Calculated properties

We ran DFT-PBEsol on CsGeI2Br (space group Pmmm) (-2% uniaxial strain along [100]) and found that its CBM effective mass is 0.19 m_e.
We ran DFT-r2SCAN on a two-dimensional crystal of Pt1 S2 Te2 Ti1 (using the ZrPtS₂Te₂ cell parameters) (remark: doubtful) and found that its VBM depth below vacuum is 4.87 eV.
When B1 Be2 H2 K1 O3 (space group R32) is calculated with SevenNet-l3i5 (machine-learned potential), the lowest q = 0 optical phonon frequency ν_opt (minus sign if imaginary) is 76.55 1/cm.
We ran DFT-PBEsol on indium copper oxide (InCu₇O₄) (space group P2/m) (under 4 GPa) and found that its unit-cell edge length a is 4.133 Å, its b is 5.600 Å, its c-axis length is 6.958 Å, its mass density is 6.579 g/cm³, its average nearest-neighbor distance is 1.876 Å and its shortest O–neighbor distance in the first coordination shell is 1.821 Å.
We ran rev-vdW-DF2 on cadmium cobalt chloride (CdCoCl₄) (space group C2/m) (under biaxial strain of -1.2% in the (100) plane) and found that its unit-cell edge length a is 11.69 Å, its b is 3.616 Å, its c-axis length is 6.404 Å, its mass density is 3.911 g/cm³, its average nearest-neighbor distance is 2.471 Å and its shortest Co–neighbor distance in the first coordination shell is 2.438 Å.
We ran revPBE on Na2SiO3 (space group Cmc21) (+1.2% biaxial strain in the (010) plane) (remark: doubtful) and found that its direction-averaged hole mass mh (harmonic mean) is 3.357 m_e.
We ran DFT-PBEsol on Sn2GeSi (space group Pmm2) and found that its longest Si–X distance (X = first-shell neighbor) is 2.598 Å.
We ran DFT-PBE on γ′-Fe₄C (space group Pm-3m) (spin-unpolarized) and found that its atomic volume is 10.1 Å³ per atom.
When ordered In₀.₂₅Ga₀.₇₅P (space group P3m1) is calculated with GW (G₀W₀@PBE), the theoretical electronic band gap is 1.51 eV.
When LaSc2FeO6 (space group R3) is calculated with DFT-PBEsol, the direction-averaged hole mass mh (harmonic mean) is 3.457 m_e and the maximum atom-resolved spin moment is 3.956 μB.
When C1 Ge2 O2 (space group I-4m2) (-2.4% biaxial (001) strain at constant perpendicular cell length) is calculated with DFT (LDA), the E_strain is 15.99 meV atom⁻¹ and the half-trace of the in-plane stress tensor (compression negative) is -9.918 GPa.
When barium niobium tin oxide (Ba₂NbSnO₆) (space group I4/m) is calculated with DFT-r2SCAN, the mass density is 6.505 g/cm³, the average nearest-neighbor distance is 2.183 Å, the unit-cell edge length a is 5.926 Å, the c-axis length is 8.464 Å and the average Ba-site bond length (8 nearest neighbors) is 2.882 Å.
We ran TPSS on SnGeSe4 (space group Cmmm) and found that its DOS within ~0.2 eV of EF is 0.406 states/eV per atom.
We ran DFT-r2SCAN on potassium zinc antimonide (K₄ZnSb₂) (space group C222₁) and found that its CBM effective mass is 0.22 m_e.
When lanthanum yttrium aluminum oxide (LaYAl₂O₆) (space group I-42m) (under biaxial strain of -1% in the (001) plane) is calculated with DFT-PBE, the atomic volume is 10.7 Å³ per atom.
When ordered Sn₀.₂₅Si₀.₇₅ (space group R3m) (under biaxial strain of +0.75% in the (0001) plane) is calculated with DFT-PBEsol, the E_strain is 1.261 meV atom⁻¹ and the half-trace of the in-plane stress tensor (compression negative) is 1.078 GPa.
When ordered GaP₀.₅As₀.₅ (space group Pmc2₁) (uniaxial [010] strain of +1.2%) is calculated with HSE06@PBE, the theoretical minimum direct energy gap is 1.502 eV. Experimentally, GaP0.5As0.5 (alloy, F-43m) has a smallest direct gap of 2.04 eV (polycrystal, 1e+17 carriers per cm³, 300 K, electroreflectance).
We ran DFT-PBE on the Dy-V-Hg compound Dy₁₁V₄Hg₉ (space group Cmmm) and found that its unit-cell edge length a is 14.73 Å, its b is 21.47 Å and its c-axis length is 3.742 Å.
We ran DFT-PBEsol on 1:2 ordered perovskite barium magnesium niobium oxide (-3.6% [0001] uniaxial strain, lateral dimensions fixed) and found that its CBM effective mass is 0.66 m_e.
When InNbO4 (space group Pnna) (on the lattice of BiNbO4) is calculated with DFT-PBE, the average nearest-neighbor distance is 1.941 Å and the average In-site bond length (4 nearest neighbors) is 2.129 Å.
When copper gallium bromide (CuGaBr₄) (space group C2/m) is calculated with DFT (LDA), the atomic volume is 23.5 Å³ per atom.
When ordered Ge₀.₄₃₇₅Si₀.₅₆₂₅ (space group Pm) (under biaxial strain of +1.2% in the (010) plane) is calculated with DFT-PBEsol, the longest Ge–X distance (X = first-shell neighbor) is 2.484 Å and the out-of-plane strain ε⊥ for the (010) orientation is -0.569 %.
When the Pd-Ni-Ag-In compound PdNiAgIn₂ (space group P3m1) (under biaxial strain of -0.75% in the (0001) plane) is calculated with MACE-MPA-0 (machine-learned potential), the E_strain is 1.153 meV atom⁻¹ and the half-trace of the in-plane stress tensor (compression negative) is -1.326 GPa.
When ordered Sn₀.₅Ge₀.₅ (space group F-43m) (under 1.5 GPa) is calculated with DFT-PBE, the atomic volume is 29.0 Å³ per atom.
We ran DFT-PBE on iridium palladium aluminum arsenide (Ir₂Pd₂AlAs) (space group P4mm) and found that its atomic volume is 16.0 Å³ per atom.
We ran DFT-r2SCAN on C15 HfZn₂ (space group Fd-3m) and found that its DOS within ~0.2 eV of EF is 1.050 states/eV per atom.
When scandium gallium oxide (ScGaO₃) (space group P6₃/mmc) is calculated with optB88-vdW (remark: doubtful: it includes the strain energy of another functional's geometry), the ΔEf is -2.95 eV atom⁻¹.
When zirconium nitride (Zr₂N) (space group P4₂/mnm) is calculated with DFT-PBE, the atomic volume is 16.2 Å³ per atom.
When the Ni-Fe compound NiFe (space group C2/m) (under biaxial strain of +1.5% in the (001) plane) is calculated with DFT-PBEsol, the theoretical electronic band gap is 0.00 eV.
When O6 Sb2 W1 (space group Aea2) (under biaxial strain of -1% in the (001) plane) is calculated with DFT (LDA), the atomic volume is 12.9 Å³ per atom. Experimentally, unstrained O6 Sb2 W1 (P-1) has a volume of 14.04 Å³/atom (295 K, diffraction).
When bismuth ruthenium aluminum oxide (BiRuAl₂O₆) (space group R3) (using the BiRuFe₂O₆ cell parameters) is calculated with DFT-PBEsol, the DOS within ~0.2 eV of EF is 0.454 states/eV per atom, the spin polarization near EF is -96.86 % and the maximum atom-resolved spin moment is 0.804 μB.
When Cl1 O4 Tl1 (space group F-43m) (under biaxial strain of +0.75% in the (110) plane) is calculated with DFT (LDA), the E_strain is 0.269 meV atom⁻¹ and the half-trace of the in-plane stress tensor (compression negative) is 0.335 GPa.